Computed values

Within TM, V2FeS4 in C2/m is found to have a D(E) averaged from about 0.4 eV below to about 0.4 eV above EF of 0.734 states/eV per atom, a spin polarization near the Fermi level of -10.30 % and a max. atomic spin moment ms of 2.641 μ_B. Within SCAN+rVV10, vanadium incorporated on the Ti sublattice in zinc orthotitanate (Zn₂TiO₄) in P4₃22 (substitution level 1/4) is found to have a net spin magnetic moment per cell of 1 μ_B and a max. atomic spin moment ms of 0.977 μ_B. Within optB86b-vdW, TiRu₂Ni₂Al₃ in Amm2 is found to have a D(E) averaged from about 0.4 eV below to about 0.4 eV above EF of 0.469 states/eV per atom. The (010) surface of Sc4NS in C2/m (5.0 Å film) was studied in GGA-PBEsol, where its γ_surf equals 1.62 J/m^2. Ir₂PdGa₃(110) surface in P4/mmm (6.2 Å thin film) was studied in GGA-PBEsol, where its workfunction equals 4.88 eV. Cu₂InSn in Pmc2₁ was studied in HSE, where its D(E) averaged from about 0.4 eV below to about 0.4 eV above EF equals 0.286 states/eV per atom. Within r²SCAN, a slab model of the (0001) surface of Mn₃Fe (~12 Å thick ({0001} of the parent hexagonal lattice), outermost Fe replaced by Ni) is found to have a D(E) averaged from about 0.2 eV below to about 0.2 eV above EF of 1.258 states/eV per atom. Within GGA-PBEsol, ZrPt₂Si₂ in Fmmm is found to have an atomic volume of 15.8 Å³ per atom. Within GGA-PBEsol, a (001) film of NiSi (about 8 Å thick, with Co for the outermost Ni) is found to have a D(E) averaged from about 0.2 eV below to about 0.2 eV above EF of 0.418 states/eV per atom. BaSbO₃ in R3̄ was studied in rMS-RPBEl, where its theoretical energy band gap equals 0.60 eV. In the lab, BaSbO3 (breathing-distorted cubic perovskite, Fm-3m) shows a smallest direct gap of 2.54 eV (powder, 300 K, diffuse reflectance spectroscopy). BaPdCuSb₂(100) surface in P4/nmm (7.0 Å thin film) was studied in r2SCAN+SOC, where its D(E) averaged from about 0.2 eV below to about 0.2 eV above EF equals 0.706 states/eV per atom. Within r2SCAN+D3(BJ)-ATM, perovskite-type cadmium metagermanate(001) surface (10.5 Å thin film) is found to have an ionization potential (IP) of 6.86 eV. The (100) surface of BaAuAl2Ge in I4mm (6.6 Å film) was studied in SOGGA, where its D(E) averaged from about 0.2 eV below to about 0.2 eV above EF equals 0.459 states/eV per atom. Pb substituting for In in InAlS2 in Pnma (6.25% Pb) was studied in TASK, where its theoretical width of the largest electronic gap close to EF equals 1.590 eV and its theoretical energy gap between occupied and unoccupied states equals 0.000 eV. Within PBEsol+D3, a sheet of Ga8Te3Se5 in Cm (2 layers) (remark: doubtful) is found to have an ionization potential (IP) of 5.47 eV. Within DFT-LDA, Br substituting for I (3-fold site) in PtPbBi6I12 in R-3 (1 in 24) (remark: doubtful: it includes the strain energy of another functional's geometry) is found to have an energy of substitution of -0.24 eV. Within GGA-PBEsol, a neutral Pt-on-La antisite (next to 1 La, 12 Pt and 3 Zn) in La3Pt8Zn in Cm (36-atom cell) is found to have a D(E) averaged from about 0.4 eV below to about 0.4 eV above EF of 0.499 states/eV per atom. The (010) surface of AgInSe2 in Pna21 (8.5 Å film) was studied in HSEsol, where its theoretical energy band gap equals 1.87 eV. Experimentally, bulk AgInSe2 (chalcopyrite, I-42d) has a band gap of 1.24 eV (300 K). Within TASK, a neutral Se-on-Mo antisite in WMoSe4 in R3m (24-atom cell) (remark: doubtful: the moment doesn't fit the electron count, so bands are partly filled on this k-mesh) is found to have a theoretical width of the largest electronic gap close to EF of 0.435 eV and a theoretical energy gap between occupied and unoccupied states of 0.000 eV. As measured, Mo0.5W0.5Se2 (monolayer, P63/mmc) has an optical gap of 1.57 eV (monolayer, 300 K, photoluminescence). Mg incorporated on the In sublattice (MgIn) (site 3 of 3) in InAlP₂ in Pm (substitution level 1/6) was studied in r²SCAN, where its energy of substitution equals 0.41 eV. Within r2SCAN+rVV10, Al incorporated on the Pt sublattice (AlPt) in HfPtSi in Pnma (substitution level 1/8) (remark: doubtful: it includes the strain energy of another functional's geometry) is found to have an energy of substitution of 2.08 eV. Within GGA-PBEsol, Hg substituting for Ga (4-fold site) in Sr2Ni4Ga3Sn in C222 (1 in 9) is found to have a unit-cell edge length a of 6.071 Å, a b of 6.105 Å, a cell length c of 9.793 Å, an average bond length at the dopant site (4 nearest neighbors) of 2.679 Å and a lattice volume change on a per-atom basis of 1.175 %. C incorporated on the P sublattice (CP) in HfFeP in Pnma (substitution level 1/8) was studied in HSE, where its D(E) averaged from about 0.4 eV below to about 0.4 eV above EF equals 0.377 states/eV per atom. Within optPBE-vdW, K incorporated on the La sublattice (KLa) in LaCu₄In in F4̄3m (substitution level 1/4) is found to have an energy of substitution of 2.27 eV. Within HSE, Mg incorporated on the Ti sublattice (MgTi) in Ti₂TaCo₃ in P4/mmm (substitution level 1/8) (remark: doubtful: it includes the strain energy of another functional's geometry) is found to have an energy of substitution of -7.15 eV. WMo₄Se₁₀ in Cm was studied in r2SCAN+D3(BJ), where its average interlayer distance d equals 6.501 Å. Within r²SCAN, RbEuS₂ in R3̄m is found to have a magnetic moment of 1.50 Bohr magnetons per atom. Ti incorporated on the Sn sublattice (TiSn) in Cd₂SnSe₄ in I4̄ (substitution level 1/5) was studied in HSE, where its theoretical width of the largest electronic gap close to EF equals 1.974 eV and its theoretical energy gap between occupied and unoccupied states equals 1.974 eV. Within WC, Mg₂Al₃InTe₈ in Pm is found to have a directionally averaged hole effective mass (harmonic mean) of 0.485 mₑ. Within GGA-PBEsol, SrMo6S8 in R-3 is found to have a D(E) averaged from about 0.4 eV below to about 0.4 eV above EF of 0.536 states/eV per atom. Within GGA-PBEsol, YSeO₃F(001) surface in P2₁/c (10.6 Å thin film) is found to have a theoretical lowest direct bandgap of 3.966 eV. Hf incorporated on the Ta sublattice (HfTa) in calcium pyrotantalate (Ca₂Ta₂O₇) in C2/m (substitution level 1/6) was studied in r2SCAN+rVV10, where its net spin magnetic moment per cell equals 1 μ_B and its max. atomic spin moment ms equals 0.402 μ_B.